Q: What does DFT (r2SCAN) give for Be₂Mo₆C₇ in No. 166?
A: The enthalpy of formation is -0.18 eV atom⁻¹.

Q: What does hybrid DFT (HSE06) give for MgThAsN in No. 129?
A: The enthalpy of formation is -1.41 eV atom⁻¹.

Task: estimate the rev-vdW-DF2 result for Cs2PdBr6 in P-3m1.
Answer: enthalpy of formation -1.02 eV atom⁻¹

Task: estimate the DFT (r2SCAN) result for CaPdH2 in P4/mmm.
Answer: enthalpy of formation -0.61 eV atom⁻¹

Task: estimate the DFT (r2SCAN) result for TlNaCs₂F₆ in No. 166.
Answer: enthalpy of formation -2.67 eV atom⁻¹

Task: estimate the r2SCAN+rVV10 result for cubic K₂TeCl₆.
Answer: enthalpy of formation -1.51 eV atom⁻¹

Task: estimate the DFT (r2SCAN) result for Hg₂Na in No. 191.
Answer: enthalpy of formation -0.27 eV atom⁻¹
In the lab, it shows a formation enthalpy of -78.24 kJ/mol (powder, 291 K, calorimetry).

Q: What does r2SCAN+rVV10 give for Cu3Se2S in Cmcm?
A: The enthalpy of formation is -0.23 eV atom⁻¹.

Q: What does DFT (r2SCAN) give for arsenopyrite-type RuSbTe?
A: The enthalpy of formation is -0.38 eV atom⁻¹.

Q: What does DFT (r2SCAN) give for Na3Au3As2 in R-3m?
A: The enthalpy of formation is -0.46 eV atom⁻¹.

Task: estimate the vdW-DF3-opt2 result for CdBiSe₂I in No. 12.
Answer: enthalpy of formation -0.47 eV atom⁻¹

Task: estimate the r2SCAN+D4 result for As₂O₃Te₂Cl₈ in No. 215.
Answer: enthalpy of formation -0.91 eV atom⁻¹

Q: What does DFT (r2SCAN) give for BiTlNa₂ in No. 59?
A: The enthalpy of formation is -0.38 eV atom⁻¹.

Task: estimate the r2SCAN+rVV10 result for Sc3AlO in Cmcm.
Answer: enthalpy of formation -1.55 eV atom⁻¹

Q: What does r2SCAN+rVV10 give for TlLi₃N in No. 156?
A: The enthalpy of formation is -0.31 eV atom⁻¹.

Task: estimate the hybrid DFT (HSE06) result for Al2Ge2O7 in C2/m.
Answer: enthalpy of formation -2.26 eV atom⁻¹

Q: What does DFT (r2SCAN) give for Cu₂CaLiN₂ in No. 115?
A: The enthalpy of formation is -0.34 eV atom⁻¹.

Task: estimate the DFT (r2SCAN) result for Ba2CaCu2O6 in I4/mmm.
Answer: enthalpy of formation -1.96 eV atom⁻¹

Q: What does DFT (r2SCAN) give for In₅Pd₈Ti₃ in No. 221?
A: The enthalpy of formation is -0.60 eV atom⁻¹.

Q: What does DFT (r2SCAN) give for Sr8Al12O21Te2 in Pm?
A: The enthalpy of formation is -3.01 eV atom⁻¹.

Task: estimate the DFT (r2SCAN) result for Ti₅Ba₄P₂O₉ in No. 123.
Answer: enthalpy of formation -2.85 eV atom⁻¹

Q: What does DFT (r2SCAN) give for NbTaB₄ in No. 63?
A: The enthalpy of formation is -0.72 eV atom⁻¹.

Task: estimate the r2SCAN+rVV10 result for Bi₂Pt₂Ba₃I in No. 166.
Answer: enthalpy of formation -1.19 eV atom⁻¹

Task: estimate the DFT (r2SCAN) result for AlPd₆Se₂ in No. 107.
Answer: enthalpy of formation -0.45 eV atom⁻¹